Crystal; Space group; Case; measured; Functional; Result
BaMgSiS4; Ama2; -; -; r²SCAN; "reflectance at 58.4 nm by TDDFT 8.5 %; reflectance at 30.4 nm by TDDFT 0.26 %; depth of absorption at 58.4 nm by TDDFT 12.8 nm; depth of absorption at 30.4 nm by TDDFT 176.2 nm; depth of absorption at 30.4 nm over that at 58.4 nm 13.8"
SiB₃ (silicon triboride); Imma, no. 74; -; band gap = 2.0 eV (diffuse reflectance), density = 2.52 g/cm³ (orthorhombic); HSE06; "theoretical least direct gap 2.18 eV; density 2.48 g/cm³; energy above competing phases -38 meV/atom"
Fe3Ni2Cu3; P4/mmm; -; -; r²SCAN; "density 8.66 g/cm³; energy above competing phases 38 meV/atom; cohesive energy 4.39 eV/atom; states at Fermi level 0.54 per eV per atom"
NdAsSe; Amm2; -; -; r²SCAN+rVV10; bulk modulus 72 GPa
BaPtF₄; I4/mcm, no. 140; element: F; -; an NMR calculation (GIPAW in r²SCAN-L); span of ¹⁹F's shielding 473 ppm
TlPb2Br5; I4/mcm; -; -; r²SCAN+rVV10; formation energy -1.05 eV per atom
Pt₃Zn₂Ga; P4/mmm, no. 123; spin-orbit: if heavy; -; the Boltzmann equation for a metal (on r²SCAN's electron-phonon coupling, with PBEsol's spin-orbit correction); "phonon-limited resistivity at 300 K in r2SCAN, with any correction for spin-orbit coupling 6.86 μΩ cm; phonon-limited resistivity at 300 K along the best direction 5.67 μΩ cm; ratio of the highest to the lowest resistivity by direction 1.35; mean free path of electrons at 300 K in r2SCAN, with any correction for spin-orbit coupling 22.1 nm; Drude lifetime of the electrons at 300 K in r2SCAN, with any correction for spin-orbit coupling 15.7 fs; resistivity at 300 K of a square wire 8 nm wide in r2SCAN, with any correction for spin-orbit coupling 20.2 μΩ cm"
Fe₂VF₆; P4₂/mnm, no. 136; temperature: 300, grain: 50; -; Boltzmann equation in r²SCAN+U; "mean width of the phonons, as a share of their frequency, at 300 K by the Boltzmann equation in r2SCAN+U 2.16 %; share of the lattice thermal conductivity that is tunnelling between modes at 300 K by the Boltzmann equation in r2SCAN+U 7.50 %"
Hg₂AsP₃; P2₁, no. 4; temperature: 600, bands: hse06, carriers: holes, doping: 19; -; AMSET without the carriers' screening of phonons (r²SCAN's bands fitted to HSE06's, with spin-orbit coupling); "mobility of holes at 600 K by AMSET 34 cm²/(V s); mobility of holes at 600 K by AMSET along the second-best axis 28 cm²/(V s); share of polar phonons in the pure crystal's scattering of holes at 600 K 91 %; rate at which polar phonons scatter holes in the pure crystal at 600 K 85.6 per ps; mobility with 10¹⁹ holes per cm³ at 600 K by AMSET 29 cm²/(V s); conductivity with 10¹⁹ holes per cm³ at 600 K by AMSET 46 S/cm"
ZnB₂S₄; I4̄, no. 82; -; -; G0W0 from r²SCAN, with spin-orbit coupling where it matters, averaged at 300 K, over all directions; mean hole mass by G0W0 1.00 mₑ
MgAl₄Te₇; Imm2, no. 44; -; -; HSEsol; theoretical band gap 1.57 eV
Sn2GeTe3; P3m1; temperature: 600, bands: hse06, carriers: electrons, doping: 19; -; perturbation theory (r²SCAN); electronic permittivity, as AMSET was given it 34.4